First-principles data

[r2SCAN+D4] In3 N2 P1 (P3m1), [112̄0] axis strained uniaxially by +3%: DOS within ~0.4 eV of EF = 0.063 states/eV per atom, energy relative to the unstrained structure = 5.557 meV/atom, applied uniaxial stress (σ > 0 for tension) = 3.284 GPa
[r2SCAN+rVV10] Fe3MnB2 (Fmm2): DOS within ~0.4 eV of EF = 0.523 states/eV per atom, electron spin polarization in an energy window around EF = -18.95 %, highest spin moment of any atom = 2.692 μ_B
[PBEsol+SOC] Cd1 Cu1 O3 Zn1 (P3̄m1): DOS within ~0.4 eV of EF = 0.414 states/eV per atom, highest spin moment of any atom = 0.561 μ_B, largest orbital moment magnitude on any atom = 0.075 μ_B
[r²SCAN] Mo3 V6 W1 (Amm2): DOS within ~0.4 eV of EF = 1.031 states/eV per atom, maximum zone-centre phonon frequency ω_max of the modelled cell = 297.2 cm^-1, alloy formation enthalpy from the I4/mmm parent compounds V₃W₂ and V₃Mo₂ = 1.038 meV/atom
[r²SCAN] Ge1 Hf3 Si1 Zr1 (C2): DOS within ~0.4 eV of EF = 0.443 states/eV per atom, maximum zone-centre phonon frequency ω_max of the modelled cell = 332.1 cm^-1, alloy formation enthalpy from the I422 parent compounds Hf₄GeSi and Zr₄GeSi = 2.676 meV/atom
[r2SCAN+SOC] C2 Ga1 Nb3 (P6₃/mmc): DOS within ~0.4 eV of EF = 0.288 states/eV per atom
[MS0] Mo1 O2 Sn1 (C2/m): DOS within ~0.4 eV of EF = 0.320 states/eV per atom, highest spin moment of any atom = 2.177 μ_B
[GGA-PBEsol] Ge1 Ru1 Si2 Y1 (Fmm2): DOS within ~0.4 eV of EF = 0.353 states/eV per atom, maximum zone-centre phonon frequency ω_max of the modelled cell = 465.2 cm^-1
[r²SCAN] perovskite YRuO₃, +2.4% biaxial strain parallel to (010): DOS within ~0.4 eV of EF = 0.297 states/eV per atom, electron spin polarization in an energy window around EF = -71.31 %, highest spin moment of any atom = 0.674 μ_B, energy relative to the unstrained structure = 13.46 meV/atom, direction-averaged in-plane stress σip (positive for tension) = 8.051 GPa; vs measured: unstrained YRuO3 (Pnma): ordered moment 0.33 μB (for Ru, 1.7 K, neutron powder diffraction)
[TPSS] BaIrGe3 (Fmm2): DOS within ~0.4 eV of EF = 0.399 states/eV per atom
[rVV10] Nb3 Se1 Te8 (C2/m): DOS within ~0.4 eV of EF = 0.725 states/eV per atom
[AM05] Ge1 Pt2 Si1 (Pmc2₁): DOS within ~0.4 eV of EF = 0.259 states/eV per atom